DFT results

[AM05] MgVPO6 (Cm) (remark: doubtful: it includes the strain energy of another functional's geometry): formation energy = -2.3 eV/atom
[MS-PBEl] tetragonal HfTa₂Mn₃ (I4/mmm), I4/mmm chemical order, 67% hetero-pairs (remark: doubtful: it includes the strain energy of another functional's geometry): formation energy = -0.3 eV/atom
[DFT (PBEsol)] orthorhombic Mo₂RhCo₅ (Amm2): formation energy = -0.1 eV/atom
[SCAN] cubic In₂CaGe (Fm-3m) (remark: doubtful: it includes the strain energy of another functional's geometry): formation energy = -0.2 eV/atom
[PET-OMat-S (machine-learned potential)] Fe5PtPdNi3 (P4mm): formation energy = -0.1 eV/atom
[hybrid DFT (HSE06)] cubic titanium monoantimonide (P2₁3): formation energy = -0.6 eV/atom; vs measured: TiSb (P63/mmc): formation enthalpy -126.6 kJ/mol (powder, 298 K, high-temperature direct synthesis calorimetry)
[DFT (PBEsol)] RhB2 (Pmmn): formation energy = -0.1 eV/atom
[DFT (PBEsol)] Zr8Au2GaPd (P422): formation energy = -0.4 eV/atom